At the r2SCAN+D3(BJ) level, C10H18Br2N4S2Sn [P-1] (at 2 GPa) shows a calculated energy gap of 3.77 eV. According to PBEsol+D3(BJ), silver aluminium oxide [P63/mmc, hexagonal] (+2.25% shear strain between [0001] and [11-20]) has a calculated energy gap of 1.52 eV. Experiment gives unstrained AgAlO2 (β, cristobalite type) a band gap of 2.95 eV. According to HISS, FePdCu2 [I-4m2] (spins parallel) has a calculated energy gap of 0.00 eV. At the HSE12 level, PdAuCu3 [C2/c, monoclinic] shows a calculated energy gap of 0.00 eV. According to HSEsol, K2ZrTaN6 [P4/mmm, tetragonal] (P4/mmm order with 67% unlike pairs) has a calculated energy gap of 0.00 eV. At the LDA level, Ga3AlSe3S [P3m1, trigonal] (+1.5% biaxial strain in the (0001) plane) shows a calculated energy gap of 0.79 eV. At the r²SCAN level, NaLuRhSb [P-43m, cubic] shows a calculated energy gap of 0.00 eV. At the vdW-DF-cx level, ScGe3O6H3 [R3m, rhombohedral] shows a calculated energy gap of 1.92 eV. According to HSE06, Sn4GeSi3 [P3m1, trigonal] (at 3 GPa) has a calculated energy gap of 0.00 eV. According to HSE06, Co2AuCuSn4 [P-3m1, trigonal] has a calculated energy gap of 0.00 eV. According to EV93, ZrAuIn [P42/mmc, tetragonal] has a calculated energy gap of 0.00 eV. According to WC, V4N [Pm-3m] (on the lattice of Mn4N) has a calculated energy gap of 0.00 eV. According to GGA-PBEsol, BaZn2As2 [P-3m1, trigonal] (+1% biaxial strain in the (0001) plane) (remark: doubtful: the gap is so narrow that the bands may be crossed or inverted) has a calculated energy gap of 0.04 eV. In experiments on unstrained BaZn2As2 (tetragonal ThCr2Si2-type (beta), I4/mmm), the band gap is 0.23 eV (ceramic, four-probe dc conductivity). According to r2SCANh, Al4BAs5 [I-4m2, tetragonal] has a calculated energy gap of 1.70 eV. According to LDA, FePdSb [P4/nmm] (spins parallel) has a calculated energy gap of 0.00 eV. At the HSE12s level, HfZr6In [Amm2, orthorhombic] (+1.6% uniaxial strain along [001], other dimensions held) shows a calculated energy gap of 0.00 eV. According to GW (G0W0@HSE06), Pd2TeSeO6 [Cm, monoclinic] (+1% uniaxial strain along [010]) has a calculated energy gap of 3.07 eV. According to GGA-PBEsol, MgZn3S3Te [P3m1, trigonal] (+2.25% shear strain between [0001] and [1-100]) has a calculated energy gap of 0.31 eV. According to GGA-PBEsol, Ga2AlP3 [P3m1, trigonal] has a calculated energy gap of 1.36 eV. According to GGA-PBEsol, Sr4Ag3Sn [Pmm2] (+1% biaxial strain in the (001) plane) has a calculated energy gap of 0.00 eV. According to HSEsol, Na2NiO2 [Immm] has a calculated energy gap of 3.25 eV. At the HSE06 level, Pt3Ag2Cu2 [C2/m, monoclinic] shows a calculated energy gap of 0.00 eV. At the HLE17 level, ScTaN2O [P4mm] (at 10 GPa) shows a calculated energy gap of 1.32 eV. At the PBEsol+D3 level, a free-standing 2D crystal of SnGeO4 shows a calculated energy gap of 2.94 eV.